First-principles data

crystal & symmetry & case & method & remark & result & experiment \\
\hline
Pm3Er & P63/mmc & (30-31) surface & DFT (r2SCAN) & - & E$_{surf}$ 0.9 J/m2 & - \\
ZnCoTe$_3$O$_8$ & C2, #5 & - & r2SCAN+U & - & average volume per atom 15 Å3/atom & - \\
Ag$_2$HgO$_2$ & P4$_3$2$_1$2, #96 & - & HSEsol & - & heat of formation -0.2 eV/atom & - \\
Sr$_3$Rh$_8$B$_6$(013) slab & Fmmm, #69 & - & DFT (r2SCAN) & - & work function 3.4 eV & - \\
Sb$_2$Te$_3$ (diantimony tritelluride) & C2/m, #12 & (001) slab & r2SCAN+rVV10 & - & E$_{surf}$ 0.1 J/m2 & - \\
In(SeO$_3$)(OH) & P$\bar{1}$, #2 & (010) slab & DFT (r2SCAN) & - & E$_{surf}$ 0.3 J/m2 & - \\
Pd5Se4 & P21/c & - & DFT (r2SCAN) & - & crystal density 8.31 g/cm³; decomposition energy (negative if stable) 30 meV per atom; cohesive energy of the solid 3.73 eV/atom; electronic DOS g(E$_F$) 0.39 per eV per atom & - \\
La3CuGeSe7 & P63 & - & AMSET without the carriers' screening of phonons (r2SCAN's bands fitted to HSE06's, with spin-orbit coupling) & - & relative contribution of polar optical phonons to electron scattering in the pure crystal at 900 K 96 %; n-type power factor anisotropy at 900 K (AMSET, best-axis peak over worst-axis value at the same doping) 4.3; n-type PF_max at 900 K (AMSET, best axis) 10.6 μW/(cm K²); σ (AMSET, n$_e$ = 10¹⁹ cm⁻³, T = 900 K) 7 S/cm; electron mobility at n = 10¹⁹ cm⁻³ and 900 K (AMSET) 4 cm² V⁻¹ s⁻¹ & - \\
perovskite YVO$_3$ & Pnma, #62 & gap: own, wavelength: 1280, thickness: 30 & DFT (r2SCAN) & - & calculated absorption onset offset E$_{onset}$ − E$_g$ 0.11 eV; calculated Kane energy at the minimum direct band gap 0.04 eV; real part of the complex refractive index at 1280 nm 3.61; Δn at 1280 nm 1.119 & - \\
AgInSiTe$_4$ & I$\bar{4}$, #82 & - & hybrid DFT (HSE06) & - & calculated band gap 2.1 eV & - \\
AgCrF$_4$ & P2$_1$/c, #14 & - & DFT (r2SCAN) & - & G 27 GPa; Young modulus 71 GPa & - \\
Ca$_4$Nb$_6$O$_{19}$ & I23, #197 & - & the Bethe-Salpeter equation (on r2SCAN's bands) & - & BSE-calculated electron–hole binding energy of the lowest-lying spin-singlet exciton 0.387 eV; exciton singlet–triplet splitting 22.8 meV; splitting between the lowest singlet and the first non-dark singlet 174 meV; energy offset ΔE of the lowest optically bright exciton from the lowest singlet state 174 meV & - \\
RbZn4P3 & P4/mmm & - & r2SCAN+rVV10 & - & crystal density 4.52 g/cm³; decomposition energy (negative if stable) -13 meV per atom; cohesive energy of the solid 2.67 eV/atom & - \\
CsCl-type cobalt monoaluminide & - & - & DFT (r2SCAN) & - & bulk modulus B$_0$ 177 GPa & bulk modulus 162 GPa \\
La$_2$RhAu(11$\bar{2}$) slab & P2$_1$/m, #11 & - & DFT (r2SCAN) & - & work function 3.0 eV & - \\
antiperovskite Ca$_3$SnO & Pm$\bar{3}$m, #221 & temperature: 300 & Boltzmann equation in the hybrid HSE06 & - & direction-averaged lattice thermal conductivity κ$_{lat}$ at 300 K from the HSE06 phonon BTE 6.25 W/(m·K); κ$_L$ along the lowest-κ direction at 300 K (HSE06, BTE) 6.25 W/(m·K); κ$_L$ anisotropy (max/min) at 300 K from the HSE06 phonon BTE 1.00; average phonon linewidth as a percentage of frequency at 300 K from a BTE calculation at the HSE06 level 1.73 %; coherence (tunnelling) conductivity normalised to total κ$_L$ at 300 K (HSE06 + BTE) 4.09 % & Ca3SnO (Pm-3m): thermal conductivity 1.7 W/(m K) (polycrystal, doped, 290 K, four-contact measurement) \\
Sc$_2$C (discandium carbide) & P$\bar{3}$m1, #164 & - & r2SCAN+D4 & - & bulk modulus B$_0$ 84 GPa & - \\
AlSiCN & Pca21 & wavelength: 405, thickness: 400, diameter: 20, bias: 0.8, gap: HSE06, bands: semilocal & HSE06, without spin-orbit coupling & - & calculated photodiode band gap 4.30 eV & - \\
LuMgCrS$_4$(110) slab & Imma, #74 & - & DFT (r2SCAN) & may be polar & E$_{surf}$ 0.8 J/m2 & - \\
FeSb$_4$ & C2/m, #12 & - & DFT (r2SCAN) & - & largest atom-resolved magnetic moment 2.29 μ_B; saturation magnetisation μ_0M_s 0.00 T; absolute spin polarisation at the Fermi level 0.00 %; energy gain of the FM state over the most stable alternative spin configuration -7 meV per magnetic atom & - \\
Fe$_5$Ir$_4$ & I4/mmm, #139 & - & DFT (r2SCAN) & - & crystal density 14.65 g/cm³; decomposition energy (negative if stable) 138 meV per atom; cohesive energy of the solid 5.81 eV/atom; electronic DOS g(E$_F$) 0.76 per eV per atom & - \\
P$_4$Se$_5$ & P2$_1$, #4 & - & r2SCAN+rVV10 & - & crystal density 3.58 g/cm³; decomposition energy (negative if stable) 47 meV per atom; cohesive energy of the solid 3.10 eV/atom & - \\
SmAgSe$_2$ & P$\bar{4}$2$_1$m, #113 & - & hybrid DFT (HSE06) & 4f levels left out & calculated E$_g$^dir 1.81 eV & - \\
MgO (magnesium monoxide) & - & - & DFT (r2SCAN) & - & crystal density 3.63 g/cm³; decomposition energy (negative if stable) -1584 meV per atom; cohesive energy of the solid 5.26 eV/atom & density 3.579 g/cm³ (rock salt, 293 K, bulk density), cohesive energy 1000 kJ/mol (enthalpy of atomization) \\